DFT results

Compound & Space group & System & Theory & Remark & ΔH$_f$ [eV/atom] & measured \\
\hline
BaTm2ZnO5 & Pnma & - & HSE06 hybrid DFT & - & -3.0 & - \\
rhombohedral BiI3 & R-3 & - & AM05 & it relaxed far from the starting structure & -0.5 & formation enthalpy = -150.6 kJ/mol (298 K) \\
CoP$_3$ skutterudite & - & - & revTPSS & - & -0.5 & formation enthalpy = -65 kcal/mol, or -0.705 eV/atom (298 K) \\
β-MnB & - & - & revPBE & - & -0.5 & formation enthalpy = -75.3 kJ/mol (orthorhombic, 298.15 K) \\
cubic ScNi & No. 221 & - & vdW-DF3-opt2 & - & -0.6 & formation enthalpy = -89.3 kJ/mol (give or take 0.024, by direct synthesis calorimetry) \\
tetragonal Tl$_6$SeI$_4$ & No. 128 & - & rVV10 & - & -0.6 & formation enthalpy = -609.7 kJ/mol (298 K, EMF) \\
tetragonal NdAlGe & No. 109 & - & LAK & - & -0.7 & - \\
rhombohedral NaLuS$_2$ & No. 166 & - & GGA-PBE & - & -1.8 & - \\
cubic BaIrO$_3$ & No. 221 & - & r2SCAN meta-GGA & - & -1.7 & - \\
antifluorite Li$_2$Te & - & - & GGA-PBEsol & - & -1.0 & formation enthalpy = -85 kcal/mol (298 K) \\
orthorhombic CsDyCdSe$_3$ & No. 63 & - & BEEF-vdW & - & -1.4 & - \\
orthorhombic CrCl$_2$ & No. 58 & - & r2SCANh & - & -1.5 & formation enthalpy = -402 kJ/mol \\
Ni2MnGa & Fm-3m & - & vdW-DF2 & - & -0.2 & formation enthalpy = -119 kJ/mol (give or take 0.04, by high-temperature direct reaction calorimetry) \\
monoclinic Na$_2$CdGe$_2$Se$_6$ & No. 9 & - & vdW-DF-cx & - & -0.6 & - \\
calcite-type GaBO3 & R-3c & - & optB86b-vdW & - & -2.3 & - \\
cubic USi$_3$ & No. 221 & - & r2SCAN+rVV10 & - & -0.3 & formation enthalpy = -31.2 kcal/mol (298 K) \\
Fe2GeO4 & Fd-3m & - & r2SCANh & - & -1.7 & - \\
TlAgSe2 & P-31m & - & GGA-PBE & - & 0.1 & - \\
monoclinic LiYbW$_2$O$_8$ & No. 13 & - & revPBE+D3 & - & -2.3 & - \\
orthorhombic CsTmCdTe$_3$ & No. 63 & - & HSEsol & - & -1.2 & - \\
monoclinic Tl$_2$TeI$_6$ & No. 14 & - & HSE06 hybrid DFT & - & -0.4 & - \\
tetragonal Na$_2$MnGe$_2$Se$_6$ & No. 140 & - & GGA-PBE & - & -0.6 & - \\
tetragonal CsPb$_2$Br$_5$ & No. 140 & - & r2SCANh & - & -1.4 & - \\
hübnerite (manganese(II) tungstate) & - & - & HSE06 hybrid DFT & - & -2.2 & formation enthalpy = -1305 kJ/mol, or -2.254 eV/atom (monoclinic, 298 K) \\
orthorhombic BaGd$_2$CuO$_5$ & No. 62 & - & r2SCAN0 & - & -3.0 & - \\
rhombohedral Na$_2$Ta$_4$O$_{11}$ & No. 167 & - & r2SCAN+D3 & - & -3.0 & - \\
orthorhombic InBr & No. 63 & structure from r2SCAN with the rVV10 vdW correction & RPA & - & -0.8 & formation enthalpy = -175.3 kJ/mol (298.15 K) \\
tetragonal Li$_2$EuGeS$_4$ & No. 121 & - & GGA-PBE & - & -1.2 & - \\
hexagonal HoB$_2$ & No. 191 & - & PET-OMat (a learned potential that was trained on PBE), at its own relaxed structure and not DFT's & - & -0.6 & - \\
tetragonal Sr$_3$Cu$_2$Sc$_2$O$_5$S$_2$ & No. 139 & - & vdW-DF2 & - & -2.7 & - \\
cubic perovskite BaZrO$_3$ & - & - & r2SCAN meta-GGA & - & -3.6 & formation enthalpy = -1779 kJ/mol (cubic perovskite, powder, 298.15 K, bomb calorimetry) \\
rock-salt ScN & Fm-3m & - & DFT-LDA & - & -2.3 & formation enthalpy = -313.8 kJ/mol (cubic, 298 K) \\